Q: What does LDA give for SiS$_{2}$ (P3$_{2}$21, no. 154)?
A: The average volume per atom is 20.2 Å3/atom.
When SiS2 (I-42d) is measured, the volume is 21.34 Å³/atom (diffraction).

Task: estimate the GW (G0W0 from HSE06) result for Na$_{2}$HgCl$_{4}$ (Cmmm, no. 65).
Answer: calculated lowest direct band-gap energy E$_{dir}$ 5.136 eV

Task: estimate the rMS-RPBEl result for fcc Ir (Fm$\bar{3}$m, no. 225) (uniaxial strain ∥ [110]: +1.6%, transverse dimensions constant).
Answer: electronic density of states near the Fermi level (within about 0.2 eV) 0.894 states/eV per atom, mean carrier speed at the Fermi energy 7.950 10⁵ m/s, orientationally averaged unscreened plasma frequency 10.60 eV, ρ$_{0λ}$ averaged over transport directions 3.748 10⁻¹⁶ Ω m², E(ε) − E(0) 8.027 meV/atom and longitudinal stress in uniaxial tension (+) or compression (−) 11.24 GPa
Measurements on Ir (Fm-3m) find a product of resistivity and mean free path of 3.8 10⁻¹⁶ Ω m² (film, 295 K, by Fuchs' model, Fuchs-Sondheimer fit of resistivity against thickness).

Q: What does r2SCAN give for B4P2BiSb (P-4m2)?
A: The lowest Γ-point phonon frequency excluding acoustic modes (imaginary reported as negative) is 91.32 cm^-1.

Q: What does HSE03 give for TiPt2Ge3 (Pm)?
A: The calculated electronic band gap is 0.00 eV.

Task: estimate the GAM result for Zn3Sn (R-3m) (remark: doubtful: it relaxed to a cell whose proportions differ from the given one's by over 8%).
Answer: heat of formation 0.12 eV/atom

Task: estimate the evGW0@r2SCAN result for In3AlO6 (P-6m2).
Answer: calculated lowest direct band-gap energy E$_{dir}$ 3.324 eV

Q: What does r2SCAN+D4 give for AgAlSiS$_{4}$ (I$\bar{4}$, no. 82) ((001)-plane biaxial strain: +1%) (remark: without LO-TO splitting)?
A: The maximum zone-center phonon frequency (no LO-TO splitting) is 529 cm^-1.

Task: estimate the LDA result for VTe$_{2}$ (P$\bar{3}$m1, no. 164) (+2.4% shear, axes [1$\bar{1}$00] and [0001]).
Answer: net spin moment 0.00 μ_B/atom

Task: estimate the PET-OMAD-S (machine-learned potential) result for ilmenite CdSnO3 (R-3).
Answer: polycrystalline shear modulus in the Voigt-Reuss-Hill approximation 41.25 GPa, Young's modulus E in the Hill approximation 112.6 GPa, C$_{11}$ 247.9 GPa, C$_{12}$ 134.7 GPa, C$_{13}$ 93.26 GPa and C$_{33}$ 161.3 GPa

Task: estimate the LDA result for CsKAgSb (Ama2, no. 40) (remark: doubtful: it includes the strain energy of another functional's geometry).
Answer: heat of formation -0.36 eV/atom

Task: estimate the PBEsol result for In$_{2}$BiSbS$_{6}$ (Pmn2$_{1}$, no. 31) ((100)-plane biaxial strain: +0.75%).
Answer: average volume per atom 23.7 Å3/atom

Task: estimate the HSE06 result for Zr$_{4}$PdHg (P4/mmm, no. 123) (remark: without LO-TO splitting).
Answer: maximum zone-center phonon frequency (no LO-TO splitting) 222 cm^-1

Task: estimate the LDA result for KSrIrH$_{6}$ (F$\bar{4}$3m, no. 216).
Answer: average volume per atom 12.1 Å3/atom

Task: estimate the r2SCAN+SOC result for B11 TiAu.
Answer: electronic density of states near the Fermi level (within about 0.2 eV) 0.510 states/eV per atom

Q: What does r2SCAN give for Sn$_{3}$C (P$\bar{3}$m1, no. 164)?
A: The heat of formation is 0.58 eV/atom.